Calculated properties

crystal; space group; experimental value; theory; result
Sr2La2In3; R-3m; -; r²SCAN; "G-modulus 11.6 GPa; Young's modulus E 30.9 GPa; Poisson ratio 0.34; calculated density 5.28 g/cm^3; bulk modulus 31.2 GPa; universal anisotropy 2.5"
C4H7N9; P21/c; volume 9.83 Å³/atom (200 K, diffraction); r2SCAN+rVV10; volume per atom 9.2 Å^3/atom
Ti6In2H; Fm-3m; -; r²SCAN; "first-neighbor distance r(Ti–H) 2.08 Å; first-neighbor distance r(Ti–In) 2.95 Å"
Ca2YTaO6; Pc; -; HSE; "calculated minimum direct band gap 6.20 eV; calculated electronic band gap E_g with SOC included 6.08 eV; calculated spin-orbit-corrected direct band-gap energy 6.15 eV"